DFT results

With BEEF-vdW, we obtain for orthorhombic SiS2 a lattice constant a of 5.753 Å, a lattice constant b of 10.473 Å and a lattice constant c of 5.578 Å. Experiment gives SiS2 (Ibam) a = 5.564 Å (structure determination, on the paper's own axes).
Calculations on Dy4GaSbS9 (Aea2, no. 41) with r2SCAN0 yield a lattice constant a of 13.453 Å, a lattice constant b of 13.816 Å and a lattice constant c of 14.064 Å. In the lab, it shows a = 13.476, b = 13.81, c = 14.011 Å (293 K, diffraction, on the paper's own axes).
With SCAN, we obtain for blue gold (AuIn2) a lattice constant a of 6.487 Å. Experiment gives it a = 6.5 Å (C1 (fluorite or antifluorite type)).
With r2SCAN+rVV10, we obtain for scheelite CaWO4 a lattice constant a of 5.217 Å and a lattice constant c of 11.263 Å. Measurements on it find a = 5.242, c = 11.372 Å (scheelite, 298 K, X-ray diffraction).
With rev-vdW-DF2, we obtain for gamma'-MoC (P63/mmc) a lattice constant a of 3.004 Å and a lattice constant c of 10.678 Å. In experiments on it, a = 2.932, c = 10.97 Å (γ', TiAs type, 298 K).
With vdW-DF3-opt2, we obtain for HgCl2 (Pnma, no. 62) a lattice constant a of 12.587 Å, a lattice constant b of 5.974 Å and a lattice constant c of 4.283 Å. When HgCl2 (Pnma) is measured, a = 12.735, b = 5.963, c = 4.325 Å (diffraction, on the paper's own axes).
With B3LYP, we obtain for B20 CoSi (P213) a lattice constant a of 4.422 Å. When CoSi (P213) is measured, a = 4.447 Å (FeSi type (B20), X-ray diffraction).
Calculations on cubic Dy2O3 with rVV10 yield a lattice constant a of 10.720 Å. In experiments on it, a = 10.665 Å (cubic C-type (bixbyite)).